DFT results

crystal; space group; theory; largest share of its atoms other than O and H that dissolve or leave as gas at pH 0 from −0.2 to 0.2 V [%]; volume of the solids with oxygen that it turns into where it is least stable at pH 0 from −0.2 to 0.2 V, over its own; largest driving force to decompose in water at pH 0 from −0.2 to 0.2 V [eV per atom]
cubic cobalt diphosphide (CoP₂); Pa3̄; a Pourbaix diagram (r²SCAN, with tabulated energies of ions and oxides); 100; 0.00; 2.39